DFT results

[DFT (r2SCAN)] ClF₂K (#166): effective mass of electrons = 1.35 m_0
[SOGGA] barium manganese tin oxide Ba₃MnSn₂O₉ (#164), lead replacing tin (PbSn), 1 in every 4 substituted: net spin magnetization integrated over the cell = 6 μB, maximum spin magnetic moment on a single atom = 2.676 μB
[hybrid DFT (HSE06)] Ag₃GaAl₂ intermetallic (#59), neutral silver vacancy defect (VAg) (site 1 of 2), 24-atom cell, chemical potentials of the pure elements (remark: doubtful: it includes the strain energy of another functional's geometry): formation energy E_f = 0.7 eV
[SCAN+rVV10] hafnium niobium telluride Hf₂NbTe₂ (#139), two-dimensional structure, 1 ML: electron work function = 4.0 eV
[DFT (LDA)] GaAl5As5Sb (P3m1), neutral As-on-Al antisite (site 1 of 5), 48-atom cell: net spin magnetization integrated over the cell = 0.000 μB, maximum spin magnetic moment on a single atom = 0.000 μB
[DFT (PBEsol)] Sr₅Ga₅Bi intermetallic (#187), neutral antisite bismuth on the gallium sublattice (BiGa) (12-fold site), 33-atom cell, chemical potentials of the pure elements: formation energy E_f = 0.7 eV
[hybrid DFT (HSE06)] α′-Ag₃In (#221), titanium replacing indium (TiIn), 1 in every 8 substituted: substitution energy E_sub = 1.0 eV
[MS-B86bl] CsAgBr2 (P4/nmm): volume = 39 A^3/atom; vs lab value: CsAgBr2 (Cmcm): volume 33.86 Å³/atom (diffraction)
[BLYP] Ru₂Al₃ intermetallic (#139), (101) slab, slab thickness = 12.0 Å: calculated Eg = 0.0 eV
[DFT (r2SCAN)] ScHfZr₆ intermetallic (#38), neutral antisite zirconium on the scandium sublattice (ZrSc), 32-site supercell: density of states within about 0.4 eV of the Fermi energy = 0.875 states/eV per atom
[SevenNet-0 (machine-learned potential)] Sr2LaLuF10 (C2): max. Γ phonon freq. (computed cell) = 422.9 cm⁻¹
[DFT (PBEsol)] Sc₂MnNi₂ intermetallic (#12): lattice parameter along the a axis = 6.389 Å, lattice parameter b = 7.652 Å, cell length c = 4.011 Å